Computed values

Nb2C in Pnma
functional: BLYP
lattice parameter a: 11.113 Å
b-axis length: 3.140 Å
c: 5.029 Å

anglesite (PbSO4) in Pnma
functional: vdW-DF2
lattice parameter a: 8.623 Å
b-axis length: 5.597 Å
c: 7.145 Å
lab value: a = 8.48 Å (synchrotron powder XRD, on the paper's own axes)